Formula  Space group  Case  Functional  Remark  Result  measured
BaHgO2  R-3m  -  r2SCAN  -  cell volume per atom 23.9 Å3/atom  BaHgO2 (P6322): volume = 20.59 Å³/atom (diffraction)
AuBO3  C2/c  -  HSE06  -  theoretical energy band gap 2.61 eV  -
BaNiAs  Pnma  -  PBEsol  -  formation energy from the elements -0.79 eV/atom  -
LiCo(CO3)2  R-3  -  r2SCAN  -  formation energy from the elements -1.56 eV/atom  -
4H polytype of SiC containing 10^19.3 Al dopant atoms/cm³ after growth at 2000 °C with anion share 1  -  -  VASP (PBEsol with hybrid band edges)  in holes, at the solubility limit  base-10 logarithm of the doping limit per cm³ 17.69  -
RbMgF3  P63/mmc  -  r2SCAN  -  net magnetization 0.00 Bohr magnetons per atom  -
GaP layer with thickness d = 1.3 µm and doping N = 1·10¹⁶ cm⁻³  -  -  VASP (PBE)  -  breakdown voltage 50.6 V; electron drift speed at breakdown 0.714 10⁷ cm/s; field at which the hole impact ionization coefficient reaches 10⁴ cm⁻¹ 0.376 MV/cm  -
CaSiF6  R-3  (01-12) surface plane  r2SCAN+rVV10  -  semi-local DFT ionization potential (IP) 10.00 eV; electron affinity E_ea calculated with a semilocal XC functional 1.31 eV  -
AcWN3  R3c  -  r2SCAN  -  cell volume per atom 13.6 Å3/atom  -
PrFeSi2  R-3m  -  a learned potential, on a structure that the potential relaxed and DFT didn't  -  volume of the MLFF-optimized structure without DFT optimization 17.29 Å3/atom; MLIP formation energy (MLIP-relaxed structure, no DFT relaxation) -0.564 eV/atom; ML-potential decomposition energy (negative if stable, structure relaxed by the potential and not by DFT) 69 meV per atom  PrFeSi2 (Cmcm): volume = 17.55 Å³/atom (diffraction)
Pb3ZnTiGe4O14  C2  -  r2SCAN  -  net magnetization 0.00 Bohr magnetons per atom  -
Rh/Ni2/Co1/Re1/Au1/Ag1 stack under +1.5% strain  -  -  PBEsol  -  areal strain energy of the magnetic and capping films 2.32 J m-2  -
20-micrometer layer of the 2H polytype of AlGaN2 with 2.4 × 10¹⁶ dopant atoms/cm³  -  -  VASP (PBE)  -  breakdown voltage 1220 V; peak E-field at breakdown 3.49 MV/cm; log10 of the tunneling current density at breakdown -3.83 A/cm²; threshold energy for hole-initiated impact ionization 4.01 eV  -
Mg2HfNb6O11  P-3m1  (10-10) surface  r2SCAN  -  surface energy 1.73 J m-2  -
ZrSiTe  P4/nmm  -  r2SCAN  -  net magnetization 0.00 Bohr magnetons per atom  -
GaSb with 12% AlSb, doped with 10^19.8 cm⁻³ Mg, grown at 700 °C with anion share 1  -  -  VASP (PBEsol with hybrid band edges)  in holes, at the solubility limit  base-10 logarithm of the doping limit per cm³ 19.46  -
CsBi2F7  P21  without spin polarization  r2SCAN  -  formation energy from the elements -2.66 eV/atom  -
Cs2PtF6  P-3m1  -  DD-r2SCANH with spin-orbit coupling  -  offset of the lowest direct gap above the band gap computed with DD-r²SCANH 0.02 eV  -
Ac3Ni4Si4  I4/mmm  -  r2SCAN+rVV10  -  theoretical energy band gap 0.00 eV  -
YNi4Sn2  P42/mnm  -  r2SCAN  -  formation energy from the elements -0.27 eV/atom  -
BaCaSn2  Pmmn  -  PBE  -  net magnetization 0.00 Bohr magnetons per atom  -
CsCuSnF6  I-4m2  -  r2SCAN  -  theoretical energy band gap 1.42 eV  -
TbIr2Si2  I4/mmm  -  r2SCAN  -  mass per unit volume 12.14 g/cc; energy relative to the most stable decomposition products -95 meV per atom; DOS at the Fermi level 0.36 per eV per atom  -
SrCd2Br6  R-3  -  rev-vdW-DF2  -  net magnetization 0.00 Bohr magnetons per atom  -